Simulation summary

SnS₂ (tin(IV) sulfide), free-standing 2D crystal
functional: r2SCAN+D3(BJ)-ATM
electron affinity: 5.14 eV

InGaAl₂O₆ [Pm]
functional: revPBE
remark: doubtful: it includes the strain energy of another functional's geometry
formation energy: -2.03 eV/atom

Ru₂PSb [Pmn2₁], (100)-oriented surface, d_slab = 9.4 Å
functional: PBEsol
density of states within about 0.2 eV of the Fermi level: 0.759 states/eV per atom

CuAl [R3̄m]
functional: PBEsol
formation energy: -0.12 eV/atom
experiment: CuAl (η2, C2/m): formation enthalpy -39.9 kJ/mol

YCo2Ge2 [I4/mmm], (100) surface, 7.8 Å film
functional: PBEsol
density of states within about 0.2 eV of the Fermi level: 0.860 states/eV per atom

Mo₂SeTe₃ [Pmn2₁], free-standing 2D crystal, 2-layer-thick film
functional: vdW-DF-C09
calculated band gap: 0.87 eV

FeIr₂Ni₄Ge [Pmmm], Cu(Ni), with 12.5% copper and -0.5% equibiaxial strain parallel to (100) in the ordered crystal's frame
functional: PBE
density of states within about 0.4 eV of the Fermi level: 0.884 states/eV per atom
spin polarisation near the Fermi level: -18.78 %
net spin moment of the cell: 10.41 μB
largest spin moment on one atom: 2.876 μB

HfCoNiSi₂ [C2/m], (010)-oriented surface, d_slab = 3.7 Å
functional: r2SCAN
mean distance to the nearest neighbour: 2.278 Å
distance between the film's outermost nuclei: 2.507 Å
shortest distance between two atoms: 2.173 Å

wurtzite gallium(III) nitride [P6₃mc], V(Ga)⁰, 36 atoms per supercell
functional: PBEsol
mean outward shift of the defect site's first shell of neighbours: 0.180 Å
largest shift of a host atom: 0.220 Å

cuprite dicopper oxide, (111)-oriented surface, d_slab = 9.8 Å
functional: PBEsol+U
ionization potential: 5.13 eV
experiment: ionisation energy 5.78 eV ((111) face, 90 K, 6 eV laser photoemission)

SnGe3Si2N8 [Pm]
functional: PBEsol
lattice constant a: 7.968 Å
lattice constant b: 3.076 Å
lattice constant c: 8.071 Å

In2AlSb3 [P3m1], (11-20) surface, 6.8 Å film
functional: LDA
remark: doubtful: it includes the strain energy of another functional's geometry
surface energy: 0.61 J/m2

SnGe₃ [P3m1], Geᵢ⁰, 36 atoms per supercell
functional: PBEsol
density of states within about 0.4 eV of the Fermi level: 0.177 states/eV per atom

TiNbCN [P4/mmm], neutral Ti vacancy, 32-atom cell
functional: PBEsol
mean outward shift of the defect site's first shell of neighbours: 0.050 Å
largest shift of a host atom: 0.064 Å

Al₂AsSb [P3m1], (112̄0)-oriented surface, d_slab = 4.2 Å
functional: PBEsol
electron affinity: 3.61 eV

Ba₃N [P6₃/mcm], Sr(Ba), 1/18 substitution
functional: vdW-DF-C09
remark: doubtful: it includes the strain energy of another functional's geometry
substitution energy: -0.19 eV